[r²SCAN] monoclinic ordered Ge₀.₅Si₂.₅N₄ (space group Pm, #6), neutral vacant Si site (site 2 of 5), 28-atom cell: maximum local spin moment = 0.743 Bohr magnetons
[GGA-PBEsol] FeNbO4 (space group Cmmm) (remark: not the ground state): maximum local spin moment = 3.886 Bohr magnetons
[optB88-vdW] rhombohedral Mn1 Ni1 O6 Ti2 (space group R3, #146) (remark: not the ground state): maximum local spin moment = 4.301 Bohr magnetons
[vdW-DF-cx] CdZn2Se3 (space group P3m1), neutral Cd vacancy (site 1 of 2), 48-atom cell: maximum local spin moment = 0.006 Bohr magnetons
[GGA-PBEsol] monoclinic I1 Mn1 Sb1 Se2 (space group C2/m, #12): maximum local spin moment = 4.248 Bohr magnetons
[HSE] VSnO4 (space group Cmmm): maximum local spin moment = 1.012 Bohr magnetons
[SCAN] rhombohedral ordered Sn₀.₁₂₅Si₀.₈₇₅C (space group R3m, #160), N dopant on a C site (site 7 of 8), 12.5% N: maximum local spin moment = 0.214 Bohr magnetons
[HSE] monoclinic S4 Sn1 V1 (space group C2/m, #12), 2D sheet, 2 layers: maximum local spin moment = 1.131 Bohr magnetons
[GGA-PBE] tetragonal chromium tantalate (space group I4₁md, #109), (110) facet, 9.3 Å film: maximum local spin moment = 2.943 Bohr magnetons
[PBE+U] rhombohedral nickel oxide (space group R3̄m, #166): maximum local spin moment = 1.620 Bohr magnetons; vs measured: ordered moment = 2 μB (rhombohedral, for Ni, neutron diffraction)
[DFT-LDA] tetragonal Ag2 Ga1 Te4 V1 (space group I4̄, #82): maximum local spin moment = 1.776 Bohr magnetons
[PBEsol+U] trigonal rubidium iron molybdate (space group P3̄m1, #164): maximum local spin moment = 4.087 Bohr magnetons; vs measured: RbFeMo2O8 (P-3): ordered moment = 3.9 μB (for Fe)
[GGA-PBE] rhombohedral Fe2 O6 Pb1 Zr1 (space group R3, #146) (remark: not the ground state): maximum local spin moment = 3.679 Bohr magnetons
[GGA-PBEsol] rhombohedral copper chromium disulfide (space group R3m, #160): maximum local spin moment = 2.578 Bohr magnetons; vs measured: ordered moment = 2.37 μB (for Cr, by neutron diffraction)
[revPBE] tetragonal zinc chromite (space group I4₁/amd, #141): maximum local spin moment = 2.635 Bohr magnetons
[PBEsol+U] orthorhombic chromium(III) oxychloride (space group Pmmn, #59), 2D sheet, 2 layers: maximum local spin moment = 3.010 Bohr magnetons
[GGA-PBE] trigonal Br1 Cr1 Li1 P1 (space group P3m1, #156), (112̄0) facet, 3.5 Å film: maximum local spin moment = 3.475 Bohr magnetons
[RPBE] Cl4 Cr3 In1 O4, 2D sheet: maximum local spin moment = 2.936 Bohr magnetons
[PBE+U] trigonal Cd1 Mn1 Te2 (space group P3m1, #156), (112̄0) facet, 9.0 Å film (remark: not the ground state): maximum local spin moment = 4.494 Bohr magnetons
[mBJ] trigonal Cd2 S2 Se1 Zn1 (space group P3m1, #156), As dopant on a S site (next to 3 Cd and 1 Zn), 12.5% As: maximum local spin moment = 0.348 Bohr magnetons
[WC] O3-type sodium chromium disulfide: maximum local spin moment = 3.096 Bohr magnetons; vs measured: ordered moment = 2.48 μB (for Cr, powder neutron diffraction)
[GGA-PBE] orthorhombic Nb1 O4 V1 (space group Imm2, #44): maximum local spin moment = 1.588 Bohr magnetons
[r²SCAN] GdScO3 (space group Pnma), (001) surface, 8.2 Å film: maximum local spin moment = 6.872 Bohr magnetons
[PBE+U] tetragonal cobalt(II) fluoride (space group P4₂/mnm, #136): maximum local spin moment = 2.765 Bohr magnetons; vs measured: ordered moment = 2.57 μB (rutile, powder, for Co, neutron diffraction)
[GGA-PBEsol] rhombohedral Gd1 Na1 S1 Se1 (space group R3m, #160), (112̄0) facet, 8.1 Å film: maximum local spin moment = 6.781 Bohr magnetons
[r²SCAN] Sr2GaTaO6 (space group I4/m), F substituting for O (4-fold site), 1 in 18 (remark: doubtful): maximum local spin moment = 0.355 Bohr magnetons
[GGA-PBE] orthorhombic lithium cuprate (space group Immm, #71): maximum local spin moment = 0.549 Bohr magnetons; vs measured: ordered moment = 0.963 μB (orthorhombic Immm, single crystal, for Cu, 2 K, single-crystal neutron diffraction)
[DFT-LDA] tetragonal manganese thiochromite (space group I4₁/amd, #141) (remark: doubtful: the moment doesn't fit the electron count, so bands are partly filled on this k-mesh): maximum local spin moment = 3.363 Bohr magnetons; vs measured: MnCr2S4 (Fd-3m): ordered moment = 4.7 μB (powder, for Mn, 4.2 K, neutron diffraction)
[HSEsol] MnFeSSe (space group Pmm2): maximum local spin moment = 3.638 Bohr magnetons
[PW91] Si6CN7 (space group P1), close pair: maximum local spin moment = 0.657 Bohr magnetons
[r2SCANh] alpha-strontium manganite (space group P6₃/mmc, #194) (remark: not the ground state): maximum local spin moment = 2.890 Bohr magnetons; vs measured: SrMnO3 (cubic, Pm-3m): ordered moment = 2.6 μB (for Mn, 77 K)
[r²SCAN] cadmium oxide, film, in (101̄0) orientation,, about 12 Å thick, with Ni for the outermost Cd: maximum local spin moment = 1.459 Bohr magnetons